Q: What does r2SCAN+rVV10 give for KScSeS [R3m]?
A: The energy of formation is -2.0 eV per atom.

Task: estimate the r²SCAN result for Hf4ZnGa11 [P4mm].
Answer: net moment 0.0 μB per atom

Task: estimate the RPBE result for a (001)-oriented surface of ScCo$_{2}$NiB (scandium cobalt nickel boride) [P4/mmm, #123].
Answer: adsorption energy of N by RPBE -1.24 eV

Task: estimate the r²SCAN result for the (110) surface of thortveitite-type Mg2As2O7 [C2/m].
Answer: ionization potential 8.0 eV

Task: estimate the r²SCAN result for B6 Ba2 O12 Sn1 [R-3, #148].
Answer: density 3.91 g/cm³, energy above competing phases 59 meV/atom and cohesive energy 6.39 eV/atom

Experimentally, InI (Cmcm) has a volume of 37.20 Å³/atom (diffraction).
Task: estimate the HSE06+D3 result for InI (indium iodide) [Pnma, #62].
Answer: volume 34 Å³ per atom

Q: What does HSEsol give for InGaN2 [P-4m2]?
A: The energy of formation is -0.3 eV per atom.

Q: What does r²SCAN give for the (001) surface of Sc2Ti3C2N3 [I4/mmm] (slab: large)?
A: The adsorption energy of H by r2SCAN is 0.06 eV.

Task: estimate the HSE result for B2 C2 Mg1 [Pmc2$_{1}$, #26].
Answer: computed band gap 0.1 eV

Task: estimate the r2SCAN+rVV10 result for a (010)-oriented ordered Na$_{0.5}$Li$_{0.5}$SnN surface [Cm, #8].
Answer: ionization potential 3.7 eV

Q: What does r2SCAN+rVV10 give for Ba2 Ge2 Pd1 Si1 [Pmm2, #25]?
A: The shear modulus is 34 GPa and the Young's modulus is 85 GPa.

Task: estimate the r²SCAN result for Hf3ZnC2 [P63/mmc].
Answer: density 11.47 g/cm³, energy above competing phases 52 meV/atom, cohesive energy 6.76 eV/atom and states at Fermi level 0.27 per eV per atom